Computed values

Within r2SCAN meta-GGA, Ba3CaPt2 (No. 160) is found to have a solar absorptance αs (flat surface) of 54 %, a plasmonic figure of merit −ε′/ε″ at 633 nm of 0.30, a reflectance at 633 nm of 44 %, a visible light transmittance of a film 10 nm thick of 54 %, an absolute reflectance anisotropy between polarizations at 633 nm of 6 points and a ratio of the second-largest to the largest principal plasma energy of 0.92.
Within r2SCAN+rVV10, RbKCeTeO6 (No. 216) is found to have an enthalpy of formation of -2.29 eV atom⁻¹.
delafossite AgScO2 (No. 166) was studied in G0W0 from r2SCAN, where its minimum direct G0W0 band gap (r2SCAN starting point) equals 4.35 eV and its smallest vertical gap minus band gap by single-shot GW on r2SCAN orbitals equals 0.65 eV.
Within DFT (PBEsol), PtGaSi (No. 216) (wavelength: 633, thickness: 10) is found to have a smallest principal value of ħω_p of 7.10 eV, a reflectance at 633 nm of 53 %, a plasmonic figure of merit −ε′/ε″ at 633 nm of 0.36, a CIE L* of 76, an a* (CIE 1976 L*a*b*) of 1 and a yellowness (b*) of 6.
Within r2SCAN meta-GGA, CuGeBO4 (No. 82) is found to have a conduction-band density of states effective mass of 0.43 m0, a lightest principal electron mass of 0.43 m0, a heaviest principal electron mass of 0.45 m0, an interband spacing to the next-higher band at the electron band edge of 3.99 eV, a density of states effective mass of holes mdh of 18.80 m0 and a smallest principal effective mass of holes of 10.53 m0.
Within r2SCAN meta-GGA, Nd3TaO7 (No. 63) is found to have an average volume per atom of 14.4 Å³ per atom. In experiments on Nd3TaO7 (C2221), the volume is 14.38 Å³/atom (298 K, diffraction).
Within r2SCAN meta-GGA, CsMo2SbO8 (No. 27) is found to have an average volume per atom of 17.3 Å³ per atom.
Within r2SCAN meta-GGA, SrSiF6 (No. 166) is found to have a clamped-ion dielectric permittivity ε(∞) of 2.13.
Within r2SCAN meta-GGA, Hf2GeP (No. 194) is found to have an enthalpy of formation of -1.04 eV atom⁻¹.
ilmenite NaSbO3 (gap: HSE06, wavelength: 589, thickness: 500) was studied in r2SCAN with independent particles and HSE06's gap, at long wavelengths, where its independent-particle refractive index in the long-wavelength limit equals 1.75 and its zero-frequency birefringence at the independent-particle level equals 0.055. Experiment gives it a refractive index of 1.75 (powder, commercial grade, about 95% pure) and a size of the birefringence of 0.21 (at 589 nm, optically negative, rotary compensator).
perovskite CsCaF3 (gap: G0W0, wavelength: 157, thickness: 500) was studied in r2SCAN with independent particles and G0W0's gap, at 157 nm, where its index of refraction at λ = 157 nm (if hν is below the direct bandgap) equals 1.56 and its birefringence Δn at 157 nm for a photon energy below the direct gap equals 0.000.
Within r2SCAN+rVV10, NaBi3O4Cl2 (No. 38) is found to have an enthalpy of formation of -1.58 eV atom⁻¹.
Within DFT (PBEsol), La2Yb2Sb3 (No. 199) is found to have a mean linear thermal expansion coefficient at room temperature (full QHA, PBEsol) of 14.9 10⁻⁶/K and a PBEsol percentage of the other modes' thermal expansion cancelled at room temperature by phonons that stiffen on expansion of 0.0 %.
Within at 0 K, r2SCAN+rVV10, NaMgAs (P63mc) is found to have a largest linear electro-optic coefficient at constant strain of 4.51 pm/V, a clamped n³r along the optimal direction of 105.0 pm/V and a highest ratio of constant-strain n³r to relative permittivity along the field of 5.67 pm/V.
K2PtI6 (No. 87) was studied in r2SCAN+rVV10 with independent particles and r2SCAN+rVV10's gap, where its high-frequency dielectric constant ε∞ in the independent-particle approximation equals 7.53 and its spread of the absorption onset energy E_onset between polarisations equals 0.32 eV.
NbO2Br (Cm) was studied in r2SCAN+rVV10, where its computed lowest direct bandgap equals 2.79 eV.